Calculated properties

Within B1WC, Cs4Na4PoTe3 (space group I4mm) is found to have a theoretical band gap of 2.7 eV. Within r2SCAN meta-GGA, TiHfC$_{2}$ (space group Pmmn) is found to have a volume of 11 Å³/atom. Au$_{4}$PtBa (space group Cmmm) (at 2 GPa) was studied in HISS, where its theoretical band gap equals 0.0 eV. Zn$_{2}$Hg$_{2}$CdSe$_{5}$ (space group R3m) (+3.6% biaxial strain in the (0001) plane) was studied in r2SCAN meta-GGA, where its strain normal to the (0001) plane equals -2.732 %. SnIr$_{2}$GeTe$_{8}$ (space group P$\bar{1}$) was studied in DFT (PBEsol), where its density equals 8.438 g/cm³, its mean distance to the nearest neighbour equals 2.690 Å, its lattice constant a equals 6.754 Å, its lattice constant b equals 6.900 Å, its lattice constant c equals 8.114 Å and its mean distance from Sn to its 6 nearest neighbours equals 2.917 Å. HfNi5 (space group Cmmm) (+3% biaxial strain in the (100) plane) was studied in DFT-LDA (remark: doubtful: the average over energy may be far from the value at the Fermi level itself, and can even change the other way), where its density of states within about 0.2 eV of the Fermi level equals 1.039 states/eV per atom. Within DFT (PBEsol), NaCu2Ag3Cl6 (space group C2) is found to have a mean electron mass of 0.27 m_e. Within DFT-LDA, AlLaLi$_{2}$O$_{4}$ (space group I$\bar{4}$2m) (+1.6% biaxial strain in the (110) plane) is found to have an energy relative to the unstrained cell of 2.971 meV/atom and a mean in-plane stress, positive in tension of 2.862 GPa. Ga$_{2}$Ni$_{2}$Ge (space group C2/m) was studied in PBEsol+DMFT, where its largest lasting moment of a d shell in the paramagnet equals 0.024 μB, its largest instantaneous moment of a d shell equals 0.969 μB and its mass enhancement of the quasiparticles equals 1.118. Within DFT-LDA, HfSnSi$_{2}$O$_{8}$ (space group P2/m) is found to have an energy of formation of -2.9 eV/atom. ScYO$_{2}$S (space group P4mm) was studied in HSE06 hybrid DFT, where its theoretical smallest direct gap equals 4.497 eV. Within HSE12s, LaIrP (space group I41md) is found to have a density of states within about 0.2 eV of the Fermi level of 0.452 states/eV per atom. Within DFT (PBEsol), Sc$_{3}$CaN (space group Pm$\bar{3}$m) is found to have a volume of 20 Å³/atom. CoFeMn$_{2}$ (space group Pmm2) (at 4 GPa) was studied in HSE06 hybrid DFT, where its lowest optical phonon at the zone centre (negative if imaginary) equals 166.1 cm⁻¹. ZnPd$_{5}$P (space group P4/mmm) was studied in vdW-DF3-opt1, where its volume equals 15 Å³/atom. SnCdAs$_{2}$ (space group P$\bar{4}$m2) (+2.4% biaxial strain in the (001) plane, other dimensions held) was studied in WC, where its theoretical band gap equals 0.0 eV. Experiment gives unstrained SnCdAs2 (chalcopyrite, I-42d) a band gap of 0.26 eV. Within BLYP, PtV (space group Pm$\bar{3}$m) is found to have a volume of 16 Å³/atom. Experiment gives PtV (P4/mmm) a volume of 14.08 Å³/atom (diffraction). TlLiO$_{2}$ (space group P3m1) was studied in mTASK, where its mean electron mass equals 0.44 m_e. In3GaAlP5 (space group R3m) was studied in GW (G0W0 from r2SCAN), where its theoretical band gap equals 1.7 eV. Within HSE06 hybrid DFT, Ti$_{3}$O (space group R$\bar{3}$c) (on the lattice of Zr3O) is found to have a lowest optical phonon at the zone centre (negative if imaginary) of -57.53 cm⁻¹. Within PBEsol+DMFT, SnTiGe2Te2 (space group P4mm) (+1.2% uniaxial strain along [001]) is found to have a largest lasting moment of a d shell in the paramagnet of 0.115 μB, a largest instantaneous moment of a d shell of 1.627 μB and a mass enhancement of the quasiparticles of 1.071. chalcopyrite SnCdP$_{2}$ (space group I$\bar{4}$2d) (+2.25% shear strain between [001] and [100]) was studied in HSE06 hybrid DFT, where its theoretical smallest direct gap equals 1.119 eV, its energy relative to the unstrained cell equals 1.783 meV/atom and its shear stress equals 0.996 GPa. Measurements on unstrained SnCdP2 (I-42d) find a band gap of 1.2 eV. AgYNa$_{2}$I$_{2}$Br$_{4}$ (space group P1) was studied in DFT (PBEsol), where its mean distance from Br to its nearest neighbour equals 2.717 Å. Within DFT (PBEsol), BeRb$_{4}$As$_{2}$ (space group R$\bar{3}$m) is found to have a hole mass (harmonic mean over directions) of 1.653 m_e, a shear modulus (Hill average) of 7.04 GPa, a Young's modulus (Hill average) of 18.32 GPa, an elastic constant C11 of 27.01 GPa and an elastic constant C12 of 10.48 GPa.